* Cu2MgSiS4 in Pmn21: r²SCAN+D3 enthalpy of formation -0.85 eV per atom
* ilmenite iron titanium trioxide: PBE+D3 enthalpy of formation -2.22 eV per atom; vs experiment: formation enthalpy = -1232 kJ/mol, or -2.5538 eV/atom (ilmenite, 298 K)
* zircon-type holmium vanadate: BLYP enthalpy of formation -3.21 eV per atom
* hexagonal yttrium monoaluminate in P6_3/mmc, no. 194: GGA-PBEsol enthalpy of formation -3.33 eV per atom; vs experiment: YAlO3 (perovskite, Pnma): formation enthalpy = -1813.4 kJ/mol (298 K)
* silver orthomolybdate in Fd-3m, no. 227: r²SCAN enthalpy of formation -1.32 eV per atom; vs experiment: formation enthalpy = -840.9 kJ/mol
* tungsten(VI) chloride in R-3, no. 148: vdW-DF-cx enthalpy of formation -1.03 eV per atom; vs experiment: formation enthalpy = -603.2 kJ/mol
* AgAlTe2 in I-42d: r²SCAN+rVV10 enthalpy of formation -0.40 eV per atom
* orthorhombic LaScO3 in Pnma: rev-vdW-DF2 enthalpy of formation -3.74 eV per atom
* barium orthovanadate in R-3m, no. 166: r²SCAN0 enthalpy of formation -3.18 eV per atom
* orthorhombic BaBr2 in Pnma: optB88-vdW enthalpy of formation -2.37 eV per atom; vs experiment: formation enthalpy = -758 kJ/mol (PbCl2 type)
* 2-manganese tetraphosphide: revTPSS enthalpy of formation -0.38 eV per atom
* rhombohedral tetracesium lead hexabromide: RPBE enthalpy of formation -1.60 eV per atom